Simulation summary

Compound, Symmetry, System, measured, Functional, V/N [Å^3/atom]
SrRuO3, I4/mcm, +1% uniaxial strain along [001], unstrained SrRuO3 (Pnma): volume 12.08 Å³/atom (diffraction), GGA-PBEsol, 12
KSbO2, C2/c, -, -, MACE-MPA-0 (machine-learned potential), 20
LiYSn2, I4/mmm, -, -, r²SCAN, 24
Zr3MoC2N2, P-6m2, -, -, rev-vdW-DF2, 12